Calculated properties

rhombohedral barium bismuthate
functional: r2SCAN
V/N: 17 A^3/atom
experiment: volume = 16.58 Å³/atom (diffraction)

AlScN2 [Pmc21], (110) face, AlScN2 termination above AlScN2
functional: r2SCAN
E_SS − E_V (filled surface states): 0.12 eV
bulk CBM minus lowest unoccupied surface-state energy: 0.84 eV
mean in-plane tensile surface stress: -0.2 N/m

Ba3Al3As5 [R-3c], K on Ba's site, site 12c at 0 0 0.1
functional: r²SCAN+rVV10 with HSE06 band edges
unpaired electron count at charge 0: 1
unpaired electron count at charge -1: 0.00

titanite-type AlCaSiO4F, (100) face, O termination above O and CaAlSiF
functional: r2SCAN
E_SS − E_V (filled surface states): 0.56 eV
bulk CBM minus lowest unoccupied surface-state energy: 0.48 eV
mean in-plane tensile surface stress: 2.3 N/m

Rb3Cs2Br5 [C2/m], H at an interstitial site
functional: r²SCAN+rVV10 with HSE06 band edges
photoluminescence linewidth at 300 K for recombination of a valence-band hole with the defect in charge state -1: 0.54 eV

Al4C2SeS [I-4], small electron polaron
functional: r2SCAN
remark: no self-trapped carrier was found
self-trapping energy: 0.00 eV

Ba2MgSi2O7 (barium magnesium disilicate) [C2/c], N on the O site, site multiplicity 4, Wyckoff letter e, coordinates 0 0.33 0.25
functional: r²SCAN with HSE06 band edges
charge-state transition level (+1/0) referenced to the VBM: 0.97 eV
donor ionization energy (+1/0): 5.28 eV
acceptor ionization energy (0/-1): 2.38 eV
charge-state transition level (0/-1) under the CBM: 3.87 eV

Ni2MgLa2 [P4/mbm], (110) face, a half layer of Mg termination above La
functional: r2SCAN
surface energy γ: 1.0 J m⁻²

Hf0.5Ti0.5N [Fm-3m], disordered solid solution
functional: r2SCAN
heat of formation: -1.9 eV atom⁻¹

CaF2 (calcium fluoride) [Fm-3m], calcium divacancy (V_{Ca}–V_{Ca})
functional: HSE06
remark: v_Ca–v_Ca(-4) may not be converged; shallow levels aren't counted
minimum stable charge: -4 e

FeNiP6 [C2/m], (001) surface, ending in half a plane of P over 2 P
functional: r2SCAN
E_vac − E_F: 5.0 eV

HfZrO4 (HZO) [Pc], La-Al pair (La_{Hf}–Al_{Hf}), ordered alloy
functional: HSE06
remark: the host may rearrange around Al_Hf–La_Hf(0)
M_tot (q = 0): 0 μB